Calculated properties

## FeI4 in I-42m
rVV10 results
elastic constant C13: 14.37 GPa
elastic constant C33: 21.20 GPa
elastic constant C44: 5.14 GPa
largest spin moment on one atom: 3.230 μB
Poisson's ratio (Hill average): 0.376

## Zr3Nb2Se10 in C2/m
rev-vdW-DF2 results
density of states within about 0.4 eV of the Fermi level: 0.377 states/eV per atom

## Fe6Mg2SnPb3 in Imm2, at 9 GPa
PBEsol+DMFT results
largest lasting moment of a d shell in the paramagnet: 1.728 μB
largest instantaneous moment of a d shell: 2.246 μB
mass enhancement of the quasiparticles: 4.606

## Rb2CuCrCl6 in P-3m1, spins up-up-down
r2SCAN results
net magnetic moment: 0.10 μB/atom

## indium sesquitelluride in Cmc21, +0.5% biaxial strain in the (001) plane
HSE06+D3 results
calculated smallest direct gap: 1.021 eV
lab value: unstrained In2Te3 (F-43m): smallest direct gap = 1.14 eV (298 K)

## MoAg4 in I4/m
EAM (force field) results
shear modulus (Hill average): 32.82 GPa
Young's modulus (Hill average): 89.05 GPa
elastic constant C11: 139.3 GPa
elastic constant C12: 81.78 GPa
elastic constant C13: 91.27 GPa
elastic constant C33: 125.2 GPa

## Na4TiVF10 in C2/m
MACE-MPA-0 (machine-learned potential) results
shear modulus (Hill average): 18.93 GPa
Young's modulus (Hill average): 48.29 GPa
Poisson's ratio (Hill average): 0.276
longitudinal speed of sound in a polycrystal: 4.767 km/s
transverse speed of sound in a polycrystal: 2.654 km/s
elastic Debye temperature: 359.1 K

## Ru3Ir2Si5 in C2/m
r2SCAN results
formation energy: -0.52 eV/atom

## rock-salt yttrium(III) nitride
HSE06 results
lattice constant a: 4.877 Å
density: 5.892 g/cm³
mean distance to the nearest neighbour: 2.439 Å
shortest distance from Y to its first shell of neighbours: 2.439 Å
longest distance from Y to its first shell of neighbours: 2.439 Å
lab value: a = 4.877 Å (NaCl type, 296 K), density = 5.89 g/cm³ (X-ray density)

## VCo3 in Pm-3m
HSE06 results
remark: doubtful: it includes the strain energy of another functional's geometry
formation energy: 0.34 eV/atom

## orthorhombic tridymite (silicon(IV) oxide) in C2221, -1% uniaxial strain along [100]
WC results
remark: doubtful
hole mass (harmonic mean over directions): 2.551 m_e

## MgLaNi2Ga2 in P-3m1, +2.4% biaxial strain in the (0001) plane
r2SCAN results
volume: 18.6 Å³/atom

## Y3FeSn in Pm-3m
PET-OMat-S (machine-learned potential) results
lowest optical phonon at the zone centre (negative if imaginary): 60.53 cm⁻¹

## B1 zinc monosulfide
PET-OMAD-S (machine-learned potential) results
volume: 15.8 Å³/atom
lab value: ZnS (16-layer polytype, P63mc): volume = 19.78 Å³/atom (diffraction)

## kesterite-type CZGeS
HSE06 results
elastic constant C13: 62.11 GPa
elastic constant C33: 107.5 GPa
elastic constant C44: 48.79 GPa
Poisson's ratio (Hill average): 0.298
longitudinal speed of sound in a polycrystal: 5.341 km/s
transverse speed of sound in a polycrystal: 2.866 km/s

## CoPtPd2 in I-4m2
EAM (force field) results
elastic constant C44: 99.17 GPa
Poisson's ratio (Hill average): 0.373
longitudinal speed of sound in a polycrystal: 4.938 km/s
transverse speed of sound in a polycrystal: 2.223 km/s
elastic Debye temperature: 310.9 K